| Crystal | Symmetry | System | experimental value | Functional | Remark | Result |
|---|---|---|---|---|---|---|
| magnesium aluminum selenide MgAl2Se4 | I-4 | - | - | PET-MAD-S 1.6 (machine-learned potential) | - | volume 25 Å³ per atom |
| Ga7As6Sb | R3m | - | - | PET-OMAD-S+D3(BJ) (machine-learned potential) | - | lowest optical phonon at the zone centre (negative if imaginary) 30.32 cm⁻¹; mean lattice thermal conductivity at 300 K 17.01 W/(m K); lattice thermal conductivity across the c axis at 300 K 18.60 W/(m K); lattice thermal conductivity along the c axis at 300 K 13.84 W/(m K); mean lattice thermal conductivity at 300 K with a single isotope of each element 17.27 W/(m K) |
| monoclinic Y2O3 | - | - | Y2O3 (Ia-3): band gap 5.6 eV (approximate) | HSE06 hybrid DFT | - | calculated band gap 5.6 eV |
| cesium rubidium sulfide Cs3RbS2 | P-4m2 | - | - | DFT (PBEsol) | without LO-TO splitting | top optical phonon 176 cm⁻¹ |
| Na2Mg2PAs | P4mm | - | - | DFT (PBEsol) | - | elastic constant C33 69.81 GPa; elastic constant C44 16.44 GPa; Poisson's ratio (Hill average) 0.251; longitudinal speed of sound in a polycrystal 5.146 km/s; transverse speed of sound in a polycrystal 2.968 km/s; elastic Debye temperature 350.6 K |
| AcLaTl2Se2S2 | P2/m | - | - | HSE06 hybrid DFT | - | volume 32 Å³ per atom |
| La2MnO4 | I4/mmm | - | - | r2SCAN+rVV10 | not the ground state | net moment 0.6 μB per atom |
| Ga2Al4P5As | P3m1 | - | - | DFT (PBEsol) | - | energy of formation -0.5 eV per atom |
| MgZnSeTe | R3m | +1.6% biaxial strain in the (0001) plane, other dimensions held | - | DFT (PBEsol) | - | energy relative to the unstrained cell 4.248 meV/atom; mean in-plane stress, positive in tension 1.774 GPa |
| MgRuGa intermetallic | Pmmm | - | - | vdW-DF-C09 | without LO-TO splitting | top optical phonon 341 cm⁻¹ |
| LaBN2 | R-3m | - | - | MS2 | - | calculated smallest direct gap 3.360 eV |
| indium selenide InSe | Pnnm | - | InSe (R3m): thermal conductivity 8.5 W/(m K) (in the basal plane, 295 K, beam-offset time-domain thermoreflectance) | r2SCAN meta-GGA | - | lowest optical phonon at the zone centre (negative if imaginary) 36.49 cm⁻¹; mean lattice thermal conductivity at 300 K 4.252 W/(m K); mean lattice thermal conductivity at 300 K with a single isotope of each element 4.302 W/(m K) |
| LuNbS4 | C2/c | - | - | SCAN+rVV10 | doubtful: it includes the strain energy of another functional's geometry | energy of formation -1.5 eV per atom |
| NbTiPd2Cu2Al2 | P-4m2 | - | - | vdW-DF-C09 | doubtful: it includes the strain energy of another functional's geometry | energy of formation -0.4 eV per atom |
| HfZrMoRh | P4mm | - | - | HSE06 hybrid DFT | doubtful: differences from other cells or methods may come from unequal k-meshes, smearings or other settings; without LO-TO splitting | top optical phonon 219 cm⁻¹ |
| SnSiGe5C | Cm | - | - | HSE06 hybrid DFT | - | volume 21 Å³ per atom |
| WGa3 intermetallic | Pmm2 | - | - | MACE-MPA-0 (machine-learned potential) | - | shear modulus (Hill average) 38.97 GPa; Young's modulus (Hill average) 107.5 GPa; Poisson's ratio (Hill average) 0.379; longitudinal speed of sound in a polycrystal 4.384 km/s; transverse speed of sound in a polycrystal 1.937 km/s; elastic Debye temperature 259.9 K |
| YAg2Ga2 intermetallic | Fmmm | - | - | DFT-LDA | - | density of states within about 0.4 eV of the Fermi level 0.519 states/eV per atom |
| lithium cadmium tin telluride Li2CdSnTe4 | I-42m | - | - | DFT (PBEsol) | doubtful | mean electron mass 0.13 electron masses |
| LaInAlSn intermetallic | Pmmm | - | - | r2SCAN meta-GGA | doubtful | density of states within about 0.2 eV of the Fermi level 0.577 states/eV per atom; mean Fermi velocity 5.932 10⁵ m/s |
| Y5Co4Cu intermetallic | P4/mmm | - | - | HSE06 hybrid DFT | - | calculated band gap 0.0 eV |
| ZnPbSn2P3Sb | P1 | +0.5% biaxial strain in the (100) plane | - | GAM | - | energy relative to the unstrained cell 0.225 meV/atom; mean in-plane stress, positive in tension 0.276 GPa |
| Mg2Zn3S3Te2 | R3m | +2% uniaxial strain along [1-100] | - | PET-OMat-S (machine-learned potential) | - | energy relative to the unstrained cell 1.866 meV/atom; uniaxial stress, positive in tension 1.214 GPa |
| CrPd4 intermetallic | I4/m | - | - | MACE-MPA-0 (machine-learned potential) | not the ground state | lowest optical phonon at the zone centre (negative if imaginary) 107.8 cm⁻¹ |
| SrCaRh4Sn4 intermetallic | Cmmm | - | - | r2SCAN+rVV10 | - | calculated band gap 0.0 eV |
| yttrium copper tin sulfide Y3CuSnS7 | P6_3 | +3% biaxial strain in the (0001) plane | - | DFT (PBEsol) | - | lowest optical phonon at the zone centre (negative if imaginary) 56.48 cm⁻¹; mean electronic relative permittivity 8.558; long-wavelength refractive index (mean over directions) 2.925; birefringence (extraordinary less ordinary index) -0.015 |
| CdSn intermetallic | Pm-3m | - | - | HSE06 hybrid DFT | - | calculated band gap 0.0 eV |
| HgSiTe | Pmmn | on the lattice of HgSiSe | - | HSE06 hybrid DFT | doubtful: it relaxed to a cell whose proportions differ from the given one's by over 8% | calculated band gap 0.0 eV |
| Nb4CN | Cmmm | - | - | DFT (PBEsol) | - | lowest optical phonon at the zone centre (negative if imaginary) -71.94 cm⁻¹ |
| Zn2SSe | P-4m2 | +0.8% biaxial strain in the (001) plane | - | LAK | - | energy relative to the unstrained cell 0.513 meV/atom; mean in-plane stress, positive in tension 0.374 GPa |
| NiPt3 intermetallic | Pm-3m | on the lattice of TaPt3 | - | DFT-LDA | doubtful | spin polarisation near the Fermi level -42.95 % |
| Zn5S3SeTe | R3m | - | - | r2SCAN meta-GGA | - | volume 22 Å³ per atom |